Simulation summary

According to DFT-LDA, Ni3Sn4 in C2/m has an electronic density of states near the Fermi level (within about 0.2 eV) of 0.425 states/eV per atom.
At the vdW-DF level, the (10-10) surface of C14 YOs2 in P63/mmc (9.1 Å film) (remark: doubtful: it includes the strain energy of another functional's geometry) shows a γ_surf of 2.2 J/m^2.
According to DFT (r2SCAN), a neutral missing indium atom (v_{In}) in InGaCuO4 in R3m, No. 160 (28-atom supercell) has an electronic density of states near the Fermi level (within about 0.4 eV) of 0.307 states/eV per atom, a spin polarisation of the electronic states near the Fermi level of 24.78 %, a total magnetic moment per cell of 2.419 μB and a largest atomic spin magnetic moment of 0.725 μB.
According to PBE+D3(BJ), ordered Cd0.25Zn0.75Se0.25S0.25Te0.5 in Cm, No. 8 has an average electron effective mass of 0.09 m0.
According to DFT (PBE), a (001)-oriented rock-salt HfN surface in Fm-3m, No. 225 (thickness t = 11.3 Å) has an electronic density of states near the Fermi level (within about 0.2 eV) of 0.307 states/eV per atom.
At the DFT (PBEsol) level, a (0001)-oriented TaGeSi surface in P3212, No. 153 (thickness t = 4.4 Å) shows a mean nearest-neighbour (NN) spacing of 2.547 Å, a distance between the top and bottom atomic planes of the slab of 2.787 Å and a smallest interatomic separation of 2.495 Å.
At the rSCAN level, a 2D form of MoTe2 shows an E_vac − E_F of 4.6 eV.
According to PET-OMat-S (machine-learned potential), CuSbS2 in Pnma, No. 62 has an average volume per atom of 21 Å³/atom. In experiments on it, the volume is 20.69 Å³/atom (diffraction).
At the DFT (r2SCAN) level, a (001)-oriented monoclinic AgO surface (thickness t = 10.7 Å) shows a mean nearest-neighbour (NN) spacing of 2.042 Å, a distance between the top and bottom atomic planes of the slab of 9.440 Å and a smallest interatomic separation of 2.004 Å.
At the TPSS level, NaSbO2 in C2/c, No. 15 shows an average electron effective mass of 0.41 m0.
At the DFT (r2SCAN) level, substitutional gallium on the zinc site (Ga_{Zn}) in ordered Cd0.75Zn0.25Te in P-43m, No. 215 (1 out of 4) shows a lattice parameter a of 6.474 Å, an average distance from the impurity site to the 4 nearest atoms of 2.783 Å and a volume change per atom of 1.351 %.
According to PBE+D3(BJ), VPt2Se6 in C2/m, No. 12 (remark: doubtful: the cell's symmetry or starting geometry may have kept it from a lower structure) has a magnetization M of 0.2 Bohr magnetons per atom.
At the DFT (PBE) level, a (11-20)-oriented ordered Zn0.5Hg0.5S0.5Se0.5 surface in P3m1, No. 156 (thickness t = 4.1 Å) shows an E_vac − E_CBM of 3.9 eV.
At the DFT (PBE) level, a 2D form of MnPS3 in C2/m, No. 12 (N = 2 layers) (remark: not the ground state) shows a magnetization M of 1.0 Bohr magnetons per atom.
According to DFT (PBE), a neutral selenium-on-zinc antisite (Se_{Zn}) (next to 1 Se and 3 Te) in ordered ZnSe0.5Te0.5 in P3m1, No. 156 (36-site supercell, all Δμ = 0 relative to the elemental phases) has an E_form of 2.5 eV.
According to DFT (PBE), SiC3 in P-4m2, No. 115 (remark: doubtful: it includes the strain energy of another functional's geometry) has a ΔE_mix vs. Fd-3m C and Fd-3m Si of 435.5 meV/atom.
At the DFT (r2SCAN) level, a (11-20)-oriented GaAl2As2P surface in P3m1, No. 156 (thickness t = 7.9 Å) shows an ionization energy of 5.6 eV.
According to DFT (r2SCAN), a neutral missing carbon atom (v_{C}) in Si2CGe in R3m, No. 160 (28-site supercell, all Δμ = 0 relative to the elemental phases) has an E_form of -0.6 eV.
At the rSCAN level, a neutral missing silicon atom (v_{Si}) (next to 3 Mo, 5 Si, 1 Ta and 1 W) in TaWMoSi6 in Fmm2, No. 42 (27-site supercell, all Δμ = 0 relative to the elemental phases) (remark: doubtful: it includes the strain energy of another functional's geometry) shows an E_form of 2.7 eV.
According to PET-MAD-S 1.6 (machine-learned potential), a (10-10)-oriented Ru2B3 surface in P63/mmc, No. 194 (thickness t = 7.5 Å) has a γ_surf of 2.9 J/m^2.
According to DFT (PBE), a (001)-oriented WMoC surface in P21/c, No. 14 (thickness t = 9.1 Å) has an electronic density of states near the Fermi level (within about 0.2 eV) of 0.637 states/eV per atom.
According to DFT (PBE), a neutral Sb interstitial in CdZrSb2 in P3m1 (36-atom cell) has a maximum atomic displacement in the host lattice of 0.373 Å.
At the DFT-LDA level, hcp In in P63/mmc shows an electronic density of states near the Fermi level (within about 0.2 eV) of 0.464 states/eV per atom and an average band velocity magnitude at E_F of 13.08 10⁵ m/s.
At the DFT (PBEsol) level, ordered ZrSn0.5Ge0.5O4 in Immm, No. 71 shows an average volume per atom of 12 Å³/atom.
According to rev-vdW-DF2, ordered Sn0.5Ge0.5S in Pmc21, No. 26 has an average electron effective mass of 0.33 m0.
According to DFT (PBEsol), ordered Sc0.5In0.5N in I41/amd, No. 141 has a Voigt–Reuss–Hill shear modulus of 114.2 GPa, a Young's modulus (Voigt–Reuss–Hill average) of 286.5 GPa, an elastic modulus C11 of 310.3 GPa and an elastic modulus C12 of 124.4 GPa.
At the DFT (PBEsol) level, AgGaSeTe in P3m1, No. 156 (remark: without LO-TO splitting) shows a highest phonon wavenumber at q = 0 (without LO–TO splitting) of 172 1/cm.
At the MACE-MPA-0 (machine-learned potential) level, ordered SrTe0.25S0.75 in Pm-3m, No. 221 shows a formation energy from the elements of -2.0 eV atom⁻¹.
According to DFT (PBEsol), the (110) surface of HgTe in F-43m (14.0 Å film) has a γ_surf of 0.2 J/m^2.
At the DFT-LDA level, ordered Mg0.2Zn0.8Se0.6Te0.4 in Cm, No. 8 (remark: doubtful: it includes the strain energy of another functional's geometry) shows a formation energy from the elements of -0.6 eV atom⁻¹.
At the MACE-MPA-0 (machine-learned potential) level, ordered Cd0.5Hg0.5Te in P-4m2, No. 115 shows an average volume per atom of 37 Å³/atom.
At the DFT (PBEsol) level, a neutral molybdenum-on-zirconium antisite (Mo_{Zr}) in C15 ZrMo2 in Fd-3m, No. 227 (24-atom supercell) shows an electronic density of states near the Fermi level (within about 0.4 eV) of 0.695 states/eV per atom.